Compound; Symmetry; System; Functional; Volume [Å³/atom]; measured
galena (PbS); Fm-3m; -; rVV10; 27.4; volume 26.15 Å³/atom (diffraction)
Pb₂VO₄; No. 139; -; PET-OMat-S (machine-learned potential); 14.4; -
Mn2FeC6As6; P-31m; -; HSE; 21.6; -
In₂Al₅Sb₄As₃; No. 160; pressurized to 3 GPa; r2SCAN+D4; 26.6; -
Ta₆ZnGa₂Al₃; No. 5; -; SevenNet-0 (machine-learned potential); 16.6; -
Sr₂YAgSe₄; No. 10; -; r²SCAN; 27.3; -
ZrNi₅; No. 65; uniaxial strain ε = +0.8% along [010]; r2SCAN+SOC; 12.1; -
CuAu-type In₀.₅Ga₀.₅P; -; -; GFN1-xTB (tight binding); 24.1; -